PbI2 (P63mc): calculated and measured properties

Band gap
- experiment: 2.54 eV (4-layer polytype, 1.5 K)
- experiment: 2.56 eV (4-layer polytype, 4.2 K)
- calculated, r2SCAN+rVV10: 2.54 eV
- calculated, HSE06@PBE: 2.80 eV
- calculated, PBE+D3(BJ): 2.19 eV
- calculated, RPBE+D3: 2.32 eV
- calculated, PBEsol+D3(BJ): 2.07 eV

Lattice constant c
- experiment: 13.958 Å (4-layer polytype)
- calculated, PBE+D3(BJ): 27.86 Å